| Compound | Symmetry | System | Functional | Remark | Volume [Å³/atom] | measured |
|---|---|---|---|---|---|---|
| Hf2ZrTiO8 | Cmm2 | -1.2% biaxial strain in the (001) plane | DFT (PBEsol) | - | 11.8 | - |
| Zr₃S₂Se₄ | R3, no. 146 | uniaxially strained by -1% along [0001] | GFN1-xTB (tight binding) | doubtful: it relaxed to a cell whose proportions differ from the given one's by over 8% | 23.4 | - |
| Zn₅S₄Te | I4̄m2, no. 119 | - | SevenNet-0 (machine-learned potential) | - | 21.9 | - |
| In₄GaAl₃As₈ | I4̄m2, no. 119 | - | DFT (r2SCAN) | - | 25.5 | - |
| V₄GaGe | P4/mmm, no. 123 | under biaxial strain of +2% in the (001) plane | DFT (r2SCAN) | - | 13.9 | - |
| tetragonal yttrium dicarbide | I4/mmm, no. 139 | under biaxial strain of -1% in the (001) plane | rSCAN | - | 13.6 | unstrained YC2 (I4/mmm): volume 13.95 Å³/atom (diffraction) |
| Ti2CoAl2 | P-1 | - | hybrid DFT (HSE06) | - | 14.4 | - |
| BaSr₂Mg | Fm3̄m, no. 225 | - | hybrid DFT (HSE06) | - | 46.1 | - |